Simulation summary

With r2SCAN+D4, we obtain for Cd₂MgSe₃ (Imm2, orthorhombic) a calculated band gap E_g of 1.7 eV.
With DFT-PBEsol, we obtain for CrB-type TaB (+0.8% biaxial strain in the (001) plane) a DOS within ~0.2 eV of E_F of 0.218 states/eV per atom, an average Fermi velocity of 6.480 10⁵ m/s, a strain energy of 2.737 meV atom⁻¹ and an average in-plane stress (tensile positive) of 4.793 GPa.
Calculations on RuCuTi₂ (Fm3̄m, cubic) with DFT (LDA) yield an E_form of -0.4 eV/atom.
Calculations on HfIn₂ (P4/mmm, tetragonal) with DFT-HSE06 yield a Debye characteristic temperature from elastic data of 193.3 K.
Calculations on ordered PbSe₀.₈Te₀.₂ (R3m, rhombohedral) (on the lattice of Hg5Se4Te) with r2SCANh+SOC yield a calculated minimum vertical band gap of 0.482 eV.
Calculations on InSb-IV (Cmcm, orthorhombic) (+1.2% uniaxial strain along [100]) with DFT-r2SCAN yield a volume per atom of 29 Å^3/atom. Experimentally, unstrained InSb (F-43m) has a volume of 33.98 Å³/atom (diffraction).
With SG4, we obtain for CaPtIn2 (Cmcm) a volume per atom of 22 Å^3/atom.
Calculations on NaKO (R3m, rhombohedral) with DFT-PBEsol (remark: without LO-TO splitting) yield a highest-frequency Γ mode without LO–TO splitting of 290 cm^-1.